| Crystal | Space group | System | Functional | Remark | Theoretical band gap Eg [eV] | observed |
|---|---|---|---|---|---|---|
| tetragonal barium titanate | #99 | +3% (110) biaxial strain, out-of-plane dimension fixed | GW (G0W0 from PBE) | - | 3.25 | unstrained BaTiO3 (tetragonal, P4mm): band gap 3.2 eV (approximate) |
| hexagonal TiGeC2 | #186 | +1.6% isotropic strain within the (0001) plane | GW (G0W0 from PBE) | - | 1.63 | - |
| cubic perovskite lead titanate | - | - | DFT-HSE06 | - | 2.70 | - |
| trigonal Ni2AuPtSi2 | #156 | - | DFT-PBEsol | - | 0.00 | - |
| trigonal ordered InSe0.75S0.25 | #156 | - | r²SCAN+D3(BJ) | - | 0.78 | - |
| hexagonal Zn4CuNi | #191 | - | PW91 | - | 0.00 | - |
| orthorhombic GeF2 (germanium difluoride) | #19 | -0.5% isotropic strain within the (100) plane | rev-vdW-DF2 | - | 4.09 | - |
| hexagonal Rh5La | #191 | cell parameters taken from LaCo5 | DFT-PBEsol | - | 0.00 | - |
| monoclinic Mo2W2Ta | #12 | +0.8% isotropic strain within the (001) plane | DFT-r2SCAN | - | 0.00 | - |
| monoclinic ordered InP0.75As0.25 | #8 | - | HSE06@PBE | - | 1.02 | - |
| trigonal AlGaBN3 | #156 | - | GW (G0W0 from PBEsol) | - | 4.18 | - |
| rhombohedral ordered Mg0.75Zn0.25Se | #166 | [0001], [1-100] shear strain component = +2.25% | mBJ | - | 1.93 | - |
| orthorhombic ordered Sn0.5Ge0.5O2 | #65 | ε_[100] = +1.5%, uniaxial | HSE06@PBE | - | 2.65 | - |
| orthorhombic strontium stannate | #62 | - | PBE0 | - | 4.23 | band gap 4.27 eV (orthorhombic perovskite, indirect) |
| orthorhombic Mo3TaSe8 | #44 | - | r²SCAN+rVV10 | - | 0.00 | - |
| demicheleite-(I) (bismuth sulfoiodide) | - | ε_[010] = +3%, uniaxial | PBE+D3(BJ) | - | 1.60 | unstrained BiSI (Pnma): band gap 1.5 eV (powder, room-temperature diffuse reflectance) |
| rhombohedral NaAsF4 | #166 | - | HSE06@PBE | - | 5.43 | - |
| trigonal TaZrN2 | #164 | - | DFT-r2SCAN | - | 0.00 | - |
| tetragonal YHF2 | #123 | - | GW (G0W0 from LDA) | - | 7.78 | - |
| tetragonal ordered Ga0.6Al0.4N | #119 | ε_[100] = +2%, uniaxial | PBE+D3(BJ) | - | 2.19 | Ga0.6Al0.4N (alloy, wurtzite, P63mc): band gap 4.22 eV (film, 295 K, optical transmission) |
| orthorhombic TiSi (titanium monosilicide) | #65 | uniaxially strained by -3.6% along [001], zero transverse strain | DFT-PBE | - | 0.00 | unstrained TiSi (Pnma): band gap 0 eV (metallic, no gap) |
| rhombohedral Zr2Hf2C3N | #166 | +1% isotropic strain within the (0001) plane | DFT-r2SCAN | - | 0.00 | - |
| orthorhombic Pt2PbO3 | #65 | - | DFT (LDA) | - | 0.00 | - |
| HgMg3S2Se2 | P3m1 | - | HSE06@PBE | - | 2.11 | - |
| trigonal GaIn2Se2S2 | #156 | at p = 4 GPa | optB88-vdW | - | 0.00 | - |
| KLaHf2O6 | Amm2 | - | HSE06@PBE | - | 5.57 | - |
| alpha-potassium bifluoride | - | - | HSE06+D3(BJ) | - | 9.38 | - |
| GeSi2O6 | C222 | -1.2% biaxial strain in the (001) plane | HSE06@PBE | - | 6.55 | - |
| α-VSO5 | - | ferromagnetically ordered | B3LYP | - | 3.56 | - |
| cubic CaF2 (calcium fluoride) | #225 | ε_[110] = -0.75%, uniaxial | DFT-r2SCAN | - | 7.99 | unstrained CaF2 (Fm-3m): band gap 11.92 eV |
| trigonal Zn2CdSe3 | #156 | - | GLLB-SC | - | 1.65 | - |
| NaLiMn2S4 | Pmm2 | - | DFT-PBE | not the ground state | 0.00 | - |